DFT results

zircon-type NdVO4
functional: RPBE
remark: 4f levels left out
calculated minimum direct band gap: 2.96 eV
experimental value: optical gap = 3.72 eV (zircon, single crystal, 298 K, UV-vis absorption)

lanthanum lutetium selenide (La3LuSe6) (No. 58)
functional: r2SCAN
calculated minimum direct band gap: 0.79 eV
experimental value: band gap = 1.26 eV (powder, diffuse reflectance)

Li2SO4·H2O (P21), on the r2SCAN structure
functional: QSGW with the vertex
calculated minimum direct band gap: 10.94 eV

beta-Mg2Si
functional: AM05
calculated minimum direct band gap: 1.91 eV
experimental value: smallest direct gap = 2.27 eV (antifluorite, E0 transition at k = 0, tentative assignment, electroreflectance)

rhombohedral CsGeCl3
functional: vdW-DF2
calculated minimum direct band gap: 2.01 eV

gold chloride (AuCl3) (No. 14)
functional: HSE06
calculated minimum direct band gap: 2.86 eV

1T-PtS2, geometry optimized at the r²SCAN+rVV10 level
functional: HSE06
remark: it relaxed far from the starting structure
calculated minimum direct band gap: 1.62 eV

calcite-type GaBO3 (No. 167), r2SCAN-optimized structure
functional: G0W0 from r2SCAN, plus r2SCAN's shift by spin-orbit coupling
calculated minimum direct band gap: 7.27 eV

B4C (No. 8)
functional: HSE06
calculated minimum direct band gap: 4.16 eV
experimental value: B4C (rhombohedral, R-3m): band gap = 2.1 eV (298 K, listed as direct)

barium ruthenium oxide (Ba4Ru3O10) (No. 64)
functional: HSEsol
calculated minimum direct band gap: 1.59 eV

CsCl-type TlCl
functional: HSE06
calculated minimum direct band gap: 2.94 eV
experimental value: smallest direct gap = 3.42 eV

rubidium gold chloride (RbAuCl4) (No. 15), geometry optimized at the r²SCAN+rVV10 level
functional: G0W0 from HSE06
calculated minimum direct band gap: 4.85 eV